First-principles data

When Si0.5Ge0.5 (diamond-type random alloy, Fd-3m) is measured, the highest zone-centre phonon is 490 cm⁻¹ (film, 300 K, Raman scattering). At the GGA-PBE level, SiGe (P3m1) (at 2 GPa) (remark: without LO-TO splitting) shows a highest zone-center phonon frequency of 487 cm⁻¹.
At the PET-OMat-S (machine-learned potential) level, monoclinic HfNbSi4Zr2 (No. 6) (remark: without LO-TO splitting) shows a highest zone-center phonon frequency of 404 cm⁻¹.
At the PET-MAD-S 1.6 (machine-learned potential) level, Z phase (CrNNb) (biaxially strained by -1% in the (001) plane) (remark: without LO-TO splitting) shows a highest zone-center phonon frequency of 628 cm⁻¹.
At the PET-MAD-S 1.6 (machine-learned potential) level, YN (Fm-3m) (on the lattice of LuN) (remark: without LO-TO splitting) shows a highest zone-center phonon frequency of 325 cm⁻¹.
At the MACE-MPA-0 (machine-learned potential) level, ZrMoN2 (P4/mmm) (remark: without LO-TO splitting) shows a highest zone-center phonon frequency of 419 cm⁻¹.
In experiments on unstrained CuInSe2 (I-42d), the highest zone-centre phonon is 212 cm⁻¹ (unpolarised far-infrared reflectivity). According to PET-MAD-S 1.6 (machine-learned potential), trigonal copper indium diselenide (No. 156) (biaxially strained by +2% in the (0001) plane) (remark: without LO-TO splitting) has a highest zone-center phonon frequency of 231 cm⁻¹.
According to GGA-PBE, tetragonal lanthanum aluminate (No. 140) (+3% biaxial strain in (001), no Poisson relaxation) (remark: without LO-TO splitting) has a highest zone-center phonon frequency of 675 cm⁻¹.
In experiments on WSSe (Janus 2H-type monolayer, P3m1), the highest zone-centre phonon is 423 cm⁻¹ (monolayer, 10 K, Raman). At the r2SCAN+D3(BJ) level, 2H-WSSe (P63mc) (+2% biaxial strain in the (0001) plane, other dimensions held) (remark: without LO-TO splitting) shows a highest zone-center phonon frequency of 414 cm⁻¹.
At the r²SCAN level, monoclinic Ag4CGeS6 (No. 8) (remark: without LO-TO splitting) shows a highest zone-center phonon frequency of 936 cm⁻¹.
According to MACE-MPA-0 (machine-learned potential), monoclinic Co2IrPtSi4 (No. 6) (remark: without LO-TO splitting) has a highest zone-center phonon frequency of 400 cm⁻¹.
When CsCl (Pm-3m) is measured, the highest zone-centre phonon is 101 cm⁻¹ (film, far-infrared transmission). At the GGA-PBE level, alpha-cesium chloride (biaxially strained by +1.5% in the (001) plane) (remark: without LO-TO splitting) shows a highest zone-center phonon frequency of 69 cm⁻¹.
At the GGA-PBEsol level, tetragonal CNa2SeZn2 (No. 99) (remark: without LO-TO splitting) shows a highest zone-center phonon frequency of 485 cm⁻¹.
According to PET-MAD-S 1.6 (machine-learned potential), monoclinic As3Ga8P3Sb2 (No. 6) (remark: without LO-TO splitting) has a highest zone-center phonon frequency of 360 cm⁻¹.
At the GGA-PBE level, B2 CoAl (Pm-3m) (+1.5% uniaxial strain along [111]) (remark: without LO-TO splitting) shows a highest zone-center phonon frequency of 337 cm⁻¹.
At the PET-MAD-S 1.6 (machine-learned potential) level, PdAu (R-3m) (remark: without LO-TO splitting) shows a highest zone-center phonon frequency of 188 cm⁻¹.
At the GGA-PBE level, cubic Hg4ScY3 (No. 229) (remark: without LO-TO splitting) shows a highest zone-center phonon frequency of 156 cm⁻¹.